PET-OMAD-S (machine-learned potential) run on C3 Ge1 Sn2 in C2/m finished: mean atomic volume = 15 Å3/atom
MACE-MPA-0+D3(BJ) (machine-learned potential) run on B1 C2 N1 in P222_1, under uniaxial strain of -1% in the [001] direction finished: mean atomic volume = 6 Å3/atom
SevenNet-0 (machine-learned potential) run on magnesium metasilicate in R32 finished: mean atomic volume = 9 Å3/atom; vs measured: MgSiO3 (Pbca): volume = 10.41 Å³/atom (diffraction)
SevenNet-l3i5 (machine-learned potential) run on Al2 B2 Ga1 N5 in R3m, under uniaxial strain of -2.4% in the [0001] direction finished: mean atomic volume = 9 Å3/atom